According to HSE06, corrected for spin-orbit coupling, Bi1 Cu1 O1 Se1 (P4/nmm) has a formation energy of -0.58 eV per atom.
According to r2SCAN0, antifluorite Na$_{2}$Se has a formation energy of -1.32 eV per atom. In the lab, it shows a formation enthalpy of -341.4 kJ/mol (298 K).
According to r2SCAN, Ba4 Li1 O12 Ta3 (P6$_{3}$mc) has a formation energy of -3.25 eV per atom.
At the OFR2 level, rhombohedral Bi2Te3 (R-3m) shows a formation energy of -0.25 eV per atom. Experimentally, Bi2Te3 (R-3m) has a formation enthalpy of -77.4 kJ/mol (298 K).
At the PBEsol level, LuFeO$_{3}$ orthoferrite shows a formation energy of -2.44 eV per atom.
At the LDA level, thenardite-type Cd$_{2}$SiO$_{4}$ shows a formation energy of -2.10 eV per atom.
At the vdW-DF3-opt2 level, alpha-Li$_{2}$O shows a formation energy of -2.00 eV per atom. As measured, Li2O (Fm-3m) has a formation enthalpy of -598 kJ/mol (298 K, Kubaschewski thermochemical tables).
At the HSE06+D3 level, Pr1 Pt1 (Pnma) shows a formation energy of -1.18 eV per atom. Measurements on Pr1 Pt1 (Cmcm) find a formation enthalpy of -206.9 kJ/mol (298 K, high temperature calorimetry).
At the HSEsol level, B2 NiGa (Pm-3m) shows a formation energy of -0.50 eV per atom. In experiments on it, the formation enthalpy is -89.7 kJ/mol (give or take 0.02, by high-temperature direct synthesis calorimetry).
According to rVV10, As1 Nb2 Rb3 Se11 (Cc) has a formation energy of -0.72 eV per atom.
According to r2SCAN+rVV10, Eu1 O1 (Fm$\bar{3}$m) has a formation energy of -3.12 eV per atom. Experiment gives it a formation enthalpy of -592 kJ/mol, or -3.068 eV/atom (298 K).
According to r2SCAN+rVV10, corrected for spin-orbit coupling, Ag2 K1 S4 Sb1 (I$\bar{4}$2m) has a formation energy of -0.48 eV per atom.